Computed values

Within HSE06, Mg2STe (P3m1) (at 1 GPa) is found to have a calculated smallest direct gap of 2.415 eV.

cooperite (platinum(II) sulfide) ((100) in-plane biaxial strain of -4.5%) was studied in M11, where its calculated smallest direct gap equals 6.314 eV. Measurements on unstrained PtS (P42/mmc) find a band gap of 1.4 eV (powder, diffuse reflectance).